{"formula": "Fe2Pd5Ni", "sg": "I4/mmm", "xc": "PET-OMat-S (machine-learned potential)", "E_form [eV atom⁻¹]": -0.1}
{"formula": "Fe3AuO", "sg": "Cmcm", "case": "B substituting for O, 1 in 6", "xc": "GGA-PBEsol", "DOS near EF (about ±0.4 eV) [states/eV per atom]": 0.706, "electron spin polarization in an energy window around EF [%]": -49.49, "total magnetic moment per cell [μB]": 49.23, "largest atomic spin magnetic moment [μB]": 2.815}
{"formula": "V4Zr3HfC6N2", "sg": "Pm", "xc": "r2SCAN+SOC", "remark": "doubtful: the cells may differ in a second way, such as a distortion that only some of them made, so their differences needn't come from the stated change", "DOS near EF (about ±0.4 eV) [states/eV per atom]": 0.400}
{"formula": "TaKO3", "sg": "R-3", "case": "(11-20)-oriented surface, film thickness 5.4 Å", "xc": "GGA-PBEsol", "surface energy γ [J m⁻²]": 0.5}
{"formula": "LuPO4", "sg": "P4/nbm", "xc": "GGA-PBEsol", "V/N [Å³ per atom]": 10, "lab value": "LuPO4 (I41/amd): volume = 11.45 Å³/atom (diffraction)"}
{"formula": "Fe7Zr6", "sg": "R-3m", "xc": "GGA-PBEsol", "transverse sound velocity vt of the polycrystalline aggregate [km/s]": 2.510, "Debye temperature from elastic wave velocities [K]": 339.2}
{"formula": "Mo3VTe8", "sg": "Pmm2", "case": "neutral Te vacancy (site 3 of 4), 24-atom cell, from the pure elements", "xc": "r2SCAN+rVV10", "remark": "doubtful", "E_f [eV]": 2.4}
{"formula": "KLiZnTe2", "sg": "C2/m", "case": "(100) surface, 18.0 Å film", "xc": "r2SCAN meta-GGA", "valence band maximum below the vacuum level [eV]": 4.4}
{"formula": "Ga2SeS", "sg": "R3m", "case": "ultrathin sheet, thickness 1 layer", "xc": "PBEsol+D3(BJ)+SOC", "remark": "doubtful", "electron affinity χ [eV]": 3.7}
{"formula": "Mo2Ta5", "sg": "R-3m", "xc": "rev-vdW-DF2", "E_form [eV atom⁻¹]": -0.1}
{"formula": "Ru4Ir", "sg": "R-3m", "xc": "BEEF-vdW", "DOS near EF (about ±0.4 eV) [states/eV per atom]": 1.032}
{"formula": "CoRhSrSi2", "sg": "I-4m2", "case": "(100)-oriented surface, film thickness 8.0 Å", "xc": "HISS", "workfunction [eV]": 3.9}
{"formula": "AuPdCa2", "sg": "Fm-3m", "case": "(110)-oriented surface, film thickness 10.0 Å", "xc": "HISS+SOC", "workfunction [eV]": 2.9}
{"formula": "As2Se3", "sg": "C2/m", "case": "Ru-for-As substitution (6-fold site), site fraction 1/12", "xc": "HSE06 hybrid DFT", "remark": "doubtful", "theoretical largest energy gap near the Fermi level [eV]": 0.700, "theoretical HOMO-LUMO energy gap ΔEHL [eV]": 0.700, "total magnetic moment per cell [μB]": 1, "largest atomic spin magnetic moment [μB]": 0.677, "lab value": "undoped As2Se3 (amorphous): optical gap = 1.8 eV (approximate)"}
{"formula": "V3Ti3Zr2N4", "sg": "Pm", "xc": "HSE12", "DOS near EF (about ±0.4 eV) [states/eV per atom]": 0.309}
{"formula": "AlGa7As7Sb", "sg": "R3m", "xc": "r2SCAN meta-GGA", "unit-cell edge length a [Å]": 4.051, "lattice constant c [Å]": 79.39}